Calculated properties

Ru₂PtNiAl₄ (space group R3̄m)
functional: r2SCAN meta-GGA
lattice constant a: 4.192 Å
lattice parameter c: 20.57 Å
calculated density: 8.976 g cm⁻³
average nearest-neighbor distance ⟨dNN⟩: 2.516 Å
shortest nearest-neighbor distance: 2.504 Å

Hf6PtSn (space group Pm-3)
functional: r2SCAN meta-GGA
lattice constant a: 5.472 Å

HfNbCuSi₂ (space group C2/m)
functional: r2SCAN meta-GGA
lattice constant a: 9.676 Å
cell length b: 3.800 Å
lattice parameter c: 9.351 Å

BaMnAl3 (space group Pm-3m), Ca substituting for Ba, 1 in 8
functional: r2SCAN meta-GGA
lattice constant a: 4.736 Å
average distance from the dopant site to its 12 nearest neighbors: 3.286 Å
atomic volume change ΔΩ/Ω0: -1.308 %

ordered In₀.₇₅Ga₀.₂₅Se (space group Pmm2), Ga-site Hg, 1 in 4
functional: r2SCAN+D3(BJ)
lattice constant a: 3.990 Å
cell length b: 16.59 Å
lattice parameter c: 6.908 Å
average distance from the dopant site to its 4 nearest neighbors: 2.674 Å
atomic volume change ΔΩ/Ω0: 0.186 %

W₂SSeTe₂ (space group P3m1), Se-site As, 1 in 4
functional: r2SCAN+rVV10
lattice constant a: 3.396 Å
lattice parameter c: 13.41 Å
average distance from the dopant site to its 3 nearest neighbors: 2.519 Å
atomic volume change ΔΩ/Ω0: -0.548 %

Hf₄AlC₃ (space group P6₃/mmc), C-site N (site 1 of 2), 4.17% N
functional: r2SCAN meta-GGA
lattice constant a: 3.284 Å
lattice parameter c: 24.88 Å
average distance from the dopant site to its 6 nearest neighbors: 2.297 Å
atomic volume change ΔΩ/Ω0: -0.318 %

Cs2PbCl2I2 (space group I4/mmm)
functional: HSE06 hybrid DFT
lattice constant a: 5.722 Å
lattice parameter c: 19.38 Å
calculated density: 4.176 g cm⁻³
average nearest-neighbor distance ⟨dNN⟩: 3.241 Å
nearest-neighbor distance averaged over I atoms: 3.219 Å
expt.: a = 5.638, c = 18.879 Å

MnRh₄AuGa₂ (space group P4/mmm)
functional: DFT (PBEsol)
lattice constant a: 4.002 Å
lattice parameter c: 6.907 Å

LiNbO3-type ZnGeO3 (space group R3c), Se substituting for Zn, 1 in 8
functional: r2SCAN meta-GGA
lattice constant a: 5.043 Å
lattice parameter c: 13.12 Å
average distance from the dopant site to its 3 nearest neighbors: 2.009 Å
atomic volume change ΔΩ/Ω0: 1.600 %

Cu₃Ge (space group Pm3̄m)
functional: r2SCAN meta-GGA
lattice constant a: 3.674 Å
calculated density: 8.816 g cm⁻³
average nearest-neighbor distance ⟨dNN⟩: 2.598 Å
mean Ge–neighbor distance (12 nearest neighbors): 2.598 Å

BaMn₂Ge₂ (space group I4/mmm)
functional: DFT (PBEsol)
lattice constant a: 4.026 Å
lattice parameter c: 12.43 Å
expt.: a = 4.473, c = 10.98 Å (270 K, neutron powder diffraction)

MgLa₂GeO₆ (space group R3̄), La-site Pb, 1 in 6
functional: DFT (PBEsol)
lattice constant a: 5.513 Å
lattice parameter c: 13.29 Å
average distance from the dopant site to its 3 nearest neighbors: 2.339 Å
atomic volume change ΔΩ/Ω0: 0.263 %

RhAl6Ge2 (space group P-62m)
functional: r2SCAN meta-GGA
lattice constant a: 6.716 Å
lattice parameter c: 3.775 Å
calculated density: 4.618 g cm⁻³
average nearest-neighbor distance ⟨dNN⟩: 2.543 Å
shortest nearest-neighbor distance: 2.533 Å

Cu₂GeSe₃ (space group Cmc2₁)
functional: HSE06 hybrid DFT
lattice constant a: 11.80 Å
cell length b: 6.842 Å
lattice parameter c: 6.507 Å
calculated density: 5.520 g cm⁻³
average nearest-neighbor distance ⟨dNN⟩: 2.382 Å
shortest nearest-neighbor distance: 2.339 Å
expt.: Cu2GeSe3 (tetragonal): density 5.57 g/cm³ (experimental, not X-ray)

RbLiRhF6 (space group P312)
functional: r2SCAN meta-GGA
lattice constant a: 5.213 Å
lattice parameter c: 6.213 Å
calculated density: 3.513 g cm⁻³
average nearest-neighbor distance ⟨dNN⟩: 2.029 Å
shortest nearest-neighbor distance: 1.920 Å

Ni2Ag2Cu2Al9 (space group P3m1)
functional: r2SCAN meta-GGA
lattice constant a: 4.173 Å
lattice parameter c: 15.10 Å

ordered PbS₀.₈₇₅Se₀.₁₂₅ (space group Cmmm), Pb-site Sn (site 4 of 4), 12.5% Sn
functional: HSE06 hybrid DFT
lattice constant a: 8.455 Å
cell length b: 23.91 Å
lattice parameter c: 4.226 Å
average distance from the dopant site to its 6 nearest neighbors: 2.949 Å
atomic volume change ΔΩ/Ω0: -0.859 %

BaMo₆Te₈ (space group R3̄)
functional: r2SCAN meta-GGA
lattice constant a: 10.30 Å
lattice parameter c: 13.18 Å

FePt₃Ni₁₂ (space group Fmmm), Ni-site Co (next to 8 Ni and 4 Pt), 1 in 24
functional: r2SCAN meta-GGA
lattice constant a: 7.208 Å
cell length b: 7.212 Å
lattice parameter c: 14.38 Å
average distance from the dopant site to its 12 nearest neighbors: 2.561 Å
atomic volume change ΔΩ/Ω0: 0.088 %

Zn₂Si₂As₃Sb (space group C2), Sb-site Se, 1 in 4
functional: r2SCAN meta-GGA
lattice constant a: 12.43 Å
cell length b: 5.659 Å
lattice parameter c: 5.747 Å
average distance from the dopant site to its 4 nearest neighbors: 2.536 Å
atomic volume change ΔΩ/Ω0: -0.751 %

Sc₁₅Mo₃N₁₇F (space group P1)
functional: r2SCAN meta-GGA
lattice constant a: 7.035 Å
cell length b: 7.059 Å
lattice parameter c: 8.905 Å

Sc₂SbS (space group R3̄m)
functional: r2SCAN meta-GGA
lattice constant a: 3.884 Å
lattice parameter c: 19.55 Å
calculated density: 4.752 g cm⁻³
average nearest-neighbor distance ⟨dNN⟩: 2.720 Å
shortest nearest-neighbor distance: 2.664 Å

ordered Mg₀.₅Zn₀.₅S (space group P4̄m2)
functional: r2SCAN meta-GGA
lattice constant a: 3.901 Å
lattice parameter c: 5.546 Å